Zn15RhO16 in Cm, monoclinic by r2SCANh (remark: the magnetic order is undecided) -> maximum local magnetic moment 1.90 μ_B, magnetization 0.09 T, energy of the lowest non-ferromagnetic order relative to the ferromagnetic state 0.0 meV per magnetic atom
SrPr7Nb8O32 in C2 by r2SCAN meta-GGA (remark: 4f moments left out; the magnetic order is undecided) -> maximum local magnetic moment 0.04 μ_B, magnetization 0.01 T, magnitude of the spin polarization at the Fermi level 48 %
MnTi7S24 in P1, triclinic by r2SCAN+rVV10 (remark: the magnetic order is undecided) -> maximum local magnetic moment 3.07 μ_B, magnetization 0.06 T, energy of the lowest non-ferromagnetic order relative to the ferromagnetic state -1 meV per magnetic atom
beta-Mn2V2O7 in C2/m, monoclinic by r2SCAN+U+rVV10 -> maximum local magnetic moment 4.11 μ_B, magnetization 0.84 T, energy of the lowest non-ferromagnetic order relative to the ferromagnetic state 1 meV per magnetic atom; vs experimental value: Mn2V2O7 (alpha, triclinic, P-1): ordered moment = 5.19 μB (single crystal, for Mn, 4 K, single-crystal neutron diffraction refinement)
MnZr24W7N48 in Cm, monoclinic by r2SCAN meta-GGA (remark: the magnetic order is undecided) -> maximum local magnetic moment 0.84 μ_B, magnetization 0.01 T, energy of the lowest non-ferromagnetic order relative to the ferromagnetic state 0.0 meV per magnetic atom
Fe3B2 in Cmmm, orthorhombic by r2SCAN meta-GGA -> maximum local magnetic moment 2.86 μ_B, magnetization 1.86 T, magnitude of the spin polarization at the Fermi level 10 %, energy of the lowest non-ferromagnetic order relative to the ferromagnetic state 28 meV per magnetic atom
Fe2Ge3 in R-3c by r2SCAN meta-GGA -> maximum local magnetic moment 1.85 μ_B, magnetization 0.00 T, magnitude of the spin polarization at the Fermi level 0.00 %, energy of the lowest non-ferromagnetic order relative to the ferromagnetic state -92 meV per magnetic atom
Ba2Fe6O11 in Pnnm, orthorhombic by r2SCAN meta-GGA -> maximum local magnetic moment 3.87 μ_B, magnetization 0.00 T, energy of the lowest non-ferromagnetic order relative to the ferromagnetic state -357 meV per magnetic atom
Fe3Zn in Fm-3m by r2SCAN meta-GGA -> maximum local magnetic moment 2.89 μ_B, magnetization 1.90 T, magnitude of the spin polarization at the Fermi level 18 %, energy of the lowest non-ferromagnetic order relative to the ferromagnetic state 124 meV per magnetic atom
Y2MoO5 in Pnma, orthorhombic by HSE06 hybrid DFT -> maximum local magnetic moment 1.13 μ_B, magnetization 0.00 T, energy of the lowest non-ferromagnetic order relative to the ferromagnetic state -9 meV per magnetic atom
La2Co2Ge2C in C2/m, monoclinic by r2SCAN meta-GGA -> maximum local magnetic moment 0.80 μ_B, magnetization 0.00 T, magnitude of the spin polarization at the Fermi level 0.00 %, energy of the lowest non-ferromagnetic order relative to the ferromagnetic state -29 meV per magnetic atom
BiNiO(AsO4) in P-1 by r2SCAN+U+rVV10 -> maximum local magnetic moment 1.71 μ_B, magnetization 0.00 T, energy of the lowest non-ferromagnetic order relative to the ferromagnetic state -4 meV per magnetic atom
VReOF5·4H2O in P2_1, monoclinic by r2SCAN+U+rVV10 -> maximum local magnetic moment 1.60 μ_B, magnetization 0.00 T, energy of the lowest non-ferromagnetic order relative to the ferromagnetic state -1 meV per magnetic atom
Cs3SrCu4(SO4)8 in P1, triclinic by r2SCAN+U (remark: the magnetic order is undecided) -> maximum local magnetic moment 1.03 μ_B, magnetization 0.05 T, energy of the lowest non-ferromagnetic order relative to the ferromagnetic state -2 meV per magnetic atom
Fe2Co in Cmcm, orthorhombic by r2SCAN meta-GGA -> maximum local magnetic moment 3.00 μ_B, magnetization 2.49 T, magnitude of the spin polarization at the Fermi level 24 %, energy of the lowest non-ferromagnetic order relative to the ferromagnetic state 174 meV per magnetic atom; vs experimental value: Fe2Co (phase not stated): saturation magnetisation = 2.43 T (298 K, saturation induction, approximate composition)
ScF in R-3m, rhombohedral by r2SCAN meta-GGA -> maximum local magnetic moment 0.52 μ_B, magnetization 0.00 T, magnitude of the spin polarization at the Fermi level 0.00 %, energy of the lowest non-ferromagnetic order relative to the ferromagnetic state -5.2 meV per magnetic atom